First-principles data

SevenNet-0 (machine-learned potential) predicts that GaAuSr2O4 (space group P4/mmm) (remark: without LO-TO splitting) has a highest Γ-point phonon frequency of 454 1/cm. SevenNet-0+D3(BJ) (machine-learned potential) predicts that Ta2SbVO10 (space group Pm) (at 10 GPa) has an atomic volume of 11 Å^3/atom. DFT-PBE predicts that bcc tungsten has a second-order elastic constant C44 of 144.9 GPa, a VRH Poisson's ratio of 0.290, a speed of sound (longitudinal, polycrystalline) of 5.176 km s⁻¹, a speed of sound (shear waves, polycrystal) of 2.816 km s⁻¹ and a θ_D^el of 370.2 K. When W (Im-3m) is measured, the C44 is 160 GPa (bcc), the Poisson's ratio is 0.28 (polycrystal, 295 K), the longitudinal speed of sound is 5.22 km/s (polycrystal, 295 K), the transverse speed of sound is 2890 m/s, or 2.89 km/s (298 K, annealed) and the Debye temperature is 384 K (bcc, 0 K, from elastic constants). PET-OMat-S (machine-learned potential) predicts that WHf3O8 (space group C222) (remark: without LO-TO splitting) has a highest Γ-point phonon frequency of 792 1/cm.